Calculated properties

- Sr2CrTaO6 (Fm-3m), spins ferromagnetic: r²SCAN theoretical VBM–CBM gap 1.96 eV
- AgGa3AsPSe2 (P2), Pmm2 site ordering: M11 theoretical VBM–CBM gap 5.57 eV
- MgC2 (P42/mnm), biaxially strained by +1.5% in the (110) plane: GW (G0W0@r2SCAN) theoretical VBM–CBM gap 4.73 eV
- Ba2ZnTeO6 (R-3m): HSE06 theoretical VBM–CBM gap 3.99 eV; vs measured: band gap = 3.52 eV (12-layer polytype, powder, UV-visible absorption)
- InAlO3 (R3c): evGW@r2SCAN theoretical VBM–CBM gap 4.93 eV
- Re2AlGaSi2 (Pmma): TASK theoretical VBM–CBM gap 0.68 eV
- Sr2BiI (P4/mmm), at the lattice parameters of Ca2BiI: TM theoretical VBM–CBM gap 0.00 eV
- NbVRu4Zn2 (P4/mmm), +1% uniaxial deformation along [110]: optPBE-vdW theoretical VBM–CBM gap 0.00 eV
- Ga4NAs3 (P3m1): HSE06 theoretical VBM–CBM gap 0.00 eV
- ScZrNO2 (I212121): PBE0 theoretical VBM–CBM gap 4.12 eV
- Ca2Al3Ga5 (Pm): LDA theoretical VBM–CBM gap 0.00 eV
- Fe2Co (P-3m1), biaxially strained by +1.2% in the (0001) plane: PBEsol+SOC theoretical VBM–CBM gap 0.00 eV